Computed values

Formula & Symmetry & System & Method & Remark & Result & lab value \\
\hline
tetragonal NbIr & P4/mmm & uniaxially strained by +1% along [001] & DFT-LDA & - & density of states N(E) averaged over approximately E$_F$ ± 0.2 eV 0.852 states/eV per atom; Fermi-surface average of v$_F$ 6.080 10⁵ m/s; axial stress under uniaxial loading (tensile positive) 3.039 GPa & - \\
tetragonal CoIn$_6$ & P4/mmm & uniaxially strained by +2% along [100] & DFT-LDA & - & density of states N(E) averaged over approximately E$_F$ ± 0.2 eV 0.627 states/eV per atom & - \\
monoclinic Ir$_2$Pt$_2$Cu$_3$ & C2/m & - & HSEsol & - & density of states N(E) averaged over approximately E$_F$ ± 0.2 eV 0.605 states/eV per atom & - \\
ScMnPd2 & P4/mmm & - & MS1 & - & density of states N(E) averaged over approximately E$_F$ ± 0.2 eV 0.436 states/eV per atom; Fermi-surface average of v$_F$ 4.256 10⁵ m/s; near-E$_F$ spin polarization -76.19 %; maximum spin magnetic moment on a single atom 3.956 μ_B & - \\
orthorhombic Mn$_2$C & Pnnm & uniaxially strained by +0.8% along [010] & SCAN & - & density of states N(E) averaged over approximately E$_F$ ± 0.2 eV 0.455 states/eV per atom; near-E$_F$ spin polarization -16.72 %; maximum spin magnetic moment on a single atom 2.750 μ_B & - \\
trigonal Cu$_2$Al$_3$ & P$\bar{3}$m1 & uniaxially strained by +0.8% along [1$\bar{1}$00] & MGGAC & - & density of states N(E) averaged over approximately E$_F$ ± 0.2 eV 0.207 states/eV per atom & - \\
orthorhombic Si$_2$C$_3$ & Imma & under biaxial strain of +0.8% in the (010) plane & GFN1-xTB (tight binding) & doubtful: the k-mesh, or the interpolation on it, may be too coarse & density of states N(E) averaged over approximately E$_F$ ± 0.2 eV 0.210 states/eV per atom & - \\
tetragonal HfFePd$_6$ & P4/mmm & - & PBEsol+SOC & - & density of states N(E) averaged over approximately E$_F$ ± 0.2 eV 0.533 states/eV per atom; maximum spin magnetic moment on a single atom 3.350 μ_B; maximum on-site orbital magnetic moment (absolute value) 0.080 μ_B & - \\
TaSi2 & C2/m & -1% uniaxial strain along [001] & r2SCAN meta-GGA & - & density of states N(E) averaged over approximately E$_F$ ± 0.2 eV 0.528 states/eV per atom; strain energy 1.164 meV per atom; axial stress under uniaxial loading (tensile positive) -2.287 GPa & - \\
BaMg2Ni3 & P4/mmm & - & AM05 & - & density of states N(E) averaged over approximately E$_F$ ± 0.2 eV 0.782 states/eV per atom & - \\
orthorhombic WRu$_2$Pt & Amm2 & -3% (001) biaxial strain, out-of-plane dimension fixed & revTPSS & - & density of states N(E) averaged over approximately E$_F$ ± 0.2 eV 0.711 states/eV per atom; strain energy 65.45 meV per atom; half-trace of the in-plane stress tensor (compression negative) -26.51 GPa & - \\
tetragonal V$_2$RhNi & P4/mmm & - & DFT (PBEsol) & - & density of states N(E) averaged over approximately E$_F$ ± 0.2 eV 1.141 states/eV per atom; Fermi-surface average of v$_F$ 3.249 10⁵ m/s; arithmetic mean of the Voigt and Reuss shear moduli 86.65 GPa; Young's modulus (Voigt–Reuss–Hill average) 231.8 GPa; C11 407.3 GPa; C12 104.6 GPa & - \\
trigonal rhenium hexachloride (ReCl$_6$) & P$\bar{3}$1m & under biaxial strain of -1% in the (0001) plane & TASK & - & density of states N(E) averaged over approximately E$_F$ ± 0.2 eV 0.488 states/eV per atom; near-E$_F$ spin polarization 100 %; maximum spin magnetic moment on a single atom 1.131 μ_B & - \\
cubic Zn$_3$PbTe$_4$ & Pm$\bar{3}$m & - & vdW-DF2 & - & density of states N(E) averaged over approximately E$_F$ ± 0.2 eV 0.419 states/eV per atom & - \\
orthorhombic Pd$_2$PtCo$_5$ & Cmmm & - & DFT (PBEsol) & - & density of states N(E) averaged over approximately E$_F$ ± 0.2 eV 1.100 states/eV per atom; near-E$_F$ spin polarization -68.87 %; maximum spin magnetic moment on a single atom 1.836 μ_B & - \\
cubic MnCu$_2$Ga & Fm$\bar{3}$m & initially in the Fm-3m phase & HSE06 hybrid DFT & - & density of states N(E) averaged over approximately E$_F$ ± 0.2 eV 0.234 states/eV per atom; near-E$_F$ spin polarization -10.90 %; maximum spin magnetic moment on a single atom 4.153 μ_B & - \\
Cu2GeSTe2 & Imm2 & +1.5% shear strain between [100] and [010] & r2SCAN meta-GGA & - & density of states N(E) averaged over approximately E$_F$ ± 0.2 eV 0.256 states/eV per atom; strain energy 0.322 meV per atom; tangential stress 0.289 GPa & - \\
PtAu5 & P-62m & -2% uniaxial strain along [1-100] & SOGGA & - & density of states N(E) averaged over approximately E$_F$ ± 0.2 eV 0.340 states/eV per atom & - \\
hexagonal MgInB$_4$ & P6/mmm & - & mBEEF & - & density of states N(E) averaged over approximately E$_F$ ± 0.2 eV 0.154 states/eV per atom & - \\
BaPdZn3 & Pm-3m & at 4 GPa & OFR2 & - & density of states N(E) averaged over approximately E$_F$ ± 0.2 eV 0.491 states/eV per atom & - \\
trigonal TiWAlC & P$\bar{3}$m1 & - & optB88-vdW & - & density of states N(E) averaged over approximately E$_F$ ± 0.2 eV 0.349 states/eV per atom & - \\
ScHfIrCo & F-43m & +2% biaxial strain in the (110) plane, other dimensions held & MS-PBEl & - & density of states N(E) averaged over approximately E$_F$ ± 0.2 eV 0.336 states/eV per atom; Fermi-surface average of v$_F$ 4.862 10⁵ m/s; near-E$_F$ spin polarization 62.07 %; maximum spin magnetic moment on a single atom 1.446 μ_B & - \\
tetragonal Sr$_2$Zn$_3$Al$_5$ & P$\bar{4}$m2 & under biaxial strain of +3% in the (110) plane & LAK & - & density of states N(E) averaged over approximately E$_F$ ± 0.2 eV 0.341 states/eV per atom & - \\
Nd2CuO4 & I4/mmm & at 4.5 GPa & DFT (PBEsol) & - & density of states N(E) averaged over approximately E$_F$ ± 0.2 eV 1.660 states/eV per atom; near-E$_F$ spin polarization 95.50 %; maximum spin magnetic moment on a single atom 2.703 μ_B & Nd2CuO4 (I4/mmm) at ambient pressure: ordered moment = 1.3 μB (for Nd, 0.4 K, neutron diffraction) \\
trigonal CdLaAu$_2$Zn$_2$ & P$\bar{3}$m1 & - & mBEEF & - & density of states N(E) averaged over approximately E$_F$ ± 0.2 eV 0.499 states/eV per atom & - \\
orthorhombic RhAuCu$_4$ & Pmmm & under biaxial strain of -1.5% in the (001) plane & r2SCAN meta-GGA & - & density of states N(E) averaged over approximately E$_F$ ± 0.2 eV 0.651 states/eV per atom; strain energy 3.095 meV per atom; half-trace of the in-plane stress tensor (compression negative) -2.247 GPa & - \\
tetragonal La$_2$BiAs & P4/mmm & - & HSEsol & - & density of states N(E) averaged over approximately E$_F$ ± 0.2 eV 0.057 states/eV per atom & - \\
hexagonal Cd$_2$Cu$_2$PAs & P$\bar{6}$m2 & using the Ca$_2$Cu$_2$PAs cell parameters & rSCAN & - & density of states N(E) averaged over approximately E$_F$ ± 0.2 eV 0.295 states/eV per atom & - \\
orthorhombic In$_2$Al$_2$PAs$_3$ & Cmmm & under 2 GPa & r2SCAN meta-GGA & - & density of states N(E) averaged over approximately E$_F$ ± 0.2 eV 0.435 states/eV per atom & - \\
cubic YCrNi$_4$ & F$\bar{4}$3m & - & DFT (PBEsol) & - & density of states N(E) averaged over approximately E$_F$ ± 0.2 eV 1.082 states/eV per atom; near-E$_F$ spin polarization -3.46 %; maximum spin magnetic moment on a single atom 3.359 μ_B & - \\
trigonal ZnSbAs & P3m1 & using the HgSbAs cell parameters & r2SCAN meta-GGA & - & density of states N(E) averaged over approximately E$_F$ ± 0.2 eV 0.337 states/eV per atom & - \\
tetragonal W$_8$Pt & I4/mmm & - & AM05 & - & density of states N(E) averaged over approximately E$_F$ ± 0.2 eV 0.819 states/eV per atom & - \\